compound; space group; system; experiment; theory; result
rutile WO2; -; (0 0 1) face, film thickness 5.4 Å; -; PBE; density of states within about 0.2 eV of the Fermi level 0.185 states/eV per atom
marcasite-type FeSe2; Pnnm; -; volume = 16.52 Å³/atom (198 K, diffraction); MACE-MPA-0 (machine-learned potential); volume 16.3 Å³ per atom